Calculated properties

CdZn₅O₆ (cadmium zinc oxide) [Cm], -2% strain applied along the [100] axis | PET-OMAD-S (machine-learned potential) | E_strained − E_unstrained: 1.547 meV per atom | tension-positive uniaxial stress: -1.935 GPa
BiTeCl, sheet | hybrid DFT (HSE06) | ionization potential (IP): 6.6 eV
cubic SrTaO₃ | DFT-PBE (remark: doubtful) | DOS near EF (about ±0.2 eV): 0.224 states/eV per atom
C2 N2 Nb3 Zr1 [Pm], constrained to the TaNb₃C₂N₂ lattice | DFT (r2SCAN) | DOS near EF (about ±0.2 eV): 0.496 states/eV per atom
Sn₅Si₃ (tin silicide) [P3m1], +0.75% (0001) biaxial strain | DFT-PBEsol | unit-cell parameter a: 4.329 Å | unit cell dimension c: 14.22 Å | ρ_calc: 4.878 g/cm3 | average nearest-neighbor distance: 2.592 Å | shortest bond length from Sn to its first coordination sphere: 2.608 Å | longest Sn bond length in the first coordination shell: 2.825 Å
Mg2TlAlCl8 [Cmmm] | PBE+D4 | effective mass of electrons: 0.64 m₀
TaCrP₂ (tantalum chromium phosphide) [P3m1] | MACE-MPA-0 (machine-learned potential) | lowest q = 0 optical phonon frequency ν_opt (minus sign if imaginary): -43.99 cm⁻¹
PtPd₂NiSi₂ (platinum palladium nickel silicide) [P-4m2], biaxially strained by +1.5% in the (100) plane, cell otherwise fixed | DFT-PBEsol | calculated energy band gap: 0.0 eV
Cd2SeTe [P3m1], +0.75% biaxial strain in the (0001) plane | SevenNet-l3i5 (machine-learned potential) | V/N: 33 Å³/atom
Li₂BiNbO₆ (lithium bismuth niobium oxide) [P4/m] | DFT (r2SCAN) | ρ_calc: 5.685 g/cm3 | average nearest-neighbor distance: 2.070 Å | unit-cell parameter a: 5.479 Å | unit cell dimension c: 4.006 Å | average of the 6 shortest interatomic distances from the Bi site: 2.054 Å
polar orthorhombic HfO₂ [Pca2₁], under 9 GPa pressure | DFT (r2SCAN) | H − H_fluorite: -43.82 meV per atom
WMo3N2 [C2/m], -2% biaxial strain in the (010) plane | DFT (LDA) | DOS near EF (about ±0.4 eV): 0.557 states/eV per atom | E_strained − E_unstrained: 19.90 meV per atom | half-trace of the in-plane stress tensor (compression negative): -14.05 GPa
Cd1 Ge1 O7 Si1 Sn1 [P1], +2.4% strain along the [010] axis, no transverse cell relaxation | DFT (r2SCAN) | effective mass of electrons: 0.31 m₀
Se1 Sn1 Te1, 2D sheet, constrained to the MoSeTe lattice | hybrid DFT (HSE06) (remark: doubtful: this k-mesh is coarse for a metal) | work function: 5.6 eV
As2 In5 P3 [I-4m2] | B3LYP | calculated energy band gap: 0.7 eV; vs lab value: As2 In5 P3 (alloy, F-43m): band gap = 0.93 eV (film, 4 K, photoluminescence)
TaNb3N4 [P-6m2] | MACE-MPA-0 (machine-learned potential) | V/N: 11 Å³/atom
intermetallic Co₉Pd₅ [P3m1] | DFT-PBE | magnetization M: 1.3 μB per atom
Ga₅AlN₆ (gallium aluminum nitride) [Cm], +0.8% (010) biaxial strain | DFT-PBEsol | unit-cell parameter a: 10.58 Å | cell parameter along the b axis: 3.153 Å | unit cell dimension c: 9.020 Å | ρ_calc: 5.607 g/cm3 | average nearest-neighbor distance: 1.934 Å | shortest bond length from Al to its first coordination sphere: 1.903 Å
HfWTi₂O₈ (hafnium tungsten titanium oxide) [Pm], -3% strain applied along the [100] axis | DFT-PBEsol | V/N: 11 Å³/atom
Ge3 N8 Si3 [P-6], -3% (0001) biaxial strain | HSE06@PBE | calculated minimum vertical band gap: 5.010 eV
CrMn2Ni3P3 [Amm2], -2% biaxial strain in the (010) plane | DFT-PBEsol | DOS near EF (about ±0.2 eV): 0.771 states/eV per atom | spin polarization near EF: -24.71 % | largest on-site spin moment: 2.357 μB | E_strained − E_unstrained: 8.527 meV per atom | half-trace of the in-plane stress tensor (compression negative): -6.192 GPa
Ge1 O8 Si1 Sn2 [I-4] | DFT-PBEsol | effective mass of electrons: 0.21 m₀
Ru₄PbSi₃ (ruthenium lead silicide) [R3] | MACE-MPA-0 (machine-learned potential) (remark: without LO-TO splitting) | highest Γ-point phonon frequency: 394 cm⁻¹
Cl1 P1 Zn2 [P3m1] | hybrid DFT (HSE06) | calculated energy band gap: 0.4 eV